Simulation summary

According to PBE0@PBE, O8 Rb3 Ta1 in I-42m has a computed E$_{gap}$ of 6.36 eV.
According to DFT-HSE06, BeZn2Te3 in P3m1 (at 1.5 GPa) has a computed E$_{gap}$ of 2.71 eV.
According to rVV10, α-oxygen (4.5 GPa) has a computed E$_{gap}$ of 0.32 eV.
According to DFT-HSE06, rock-salt beryllia has a computed E$_{gap}$ of 10.39 eV. As measured, BeO (P63mc) has a band gap of 10.59 eV (ground-state structure, not zinc-blende).
At the DFT-HSE06 level, ordered Hf$_{0.5}$Ti$_{0.5}$V$_2$ in F-43m shows a computed E$_{gap}$ of 0.00 eV.
At the DFT-HSE06 level, Ga1 Hf2 Mn3 in R-3m ((0001)-plane biaxial strain: +0.5%) shows a computed E$_{gap}$ of 0.00 eV.
According to HLE17, Mg3 O2 Se1 in Immm has a computed E$_{gap}$ of 1.65 eV.
At the DFT-PBEsol level, Cd1 S4 Se2 Zn5 in P3m1 (+6.75% shear deformation between [0001] and [11-20]) shows a computed E$_{gap}$ of 1.29 eV.
At the AM05 level, Cd3ZnO4 in Pm (+1.8% shear strain between [001] and [010]) shows a computed E$_{gap}$ of 0.00 eV. When unstrained Cd3ZnO4 (alloy, Fm-3m) is measured, the optical gap is 2.8 eV.
At the DFT-HSE06 level, Sr2NF in R-3m shows a computed E$_{gap}$ of 2.58 eV.
At the HISS level, As5 Ga1 Sb4 in Cm shows a computed E$_{gap}$ of 1.61 eV.
According to B3LYP, Cs1 Lu1 O2 in P6$_3$/mmc (cell parameters taken from RbLuO$_2$) has a computed E$_{gap}$ of 4.51 eV.
At the DFT-PBEsol level, Fe2NiZnN in P4/mmm shows a computed E$_{gap}$ of 0.00 eV.
At the RS-DDH level, Al1 Ga1 O4 S2 Y2 in I4mm shows a computed E$_{gap}$ of 4.32 eV.
According to DFT-HSE06, As1 Cd1 Ge1 P1 in I2$_1$2$_1$2$_1$ has a computed E$_{gap}$ of 1.09 eV.
According to BEEF-vdW, As1 Ba1 Bi1 O6 in P312 has a computed E$_{gap}$ of 1.51 eV.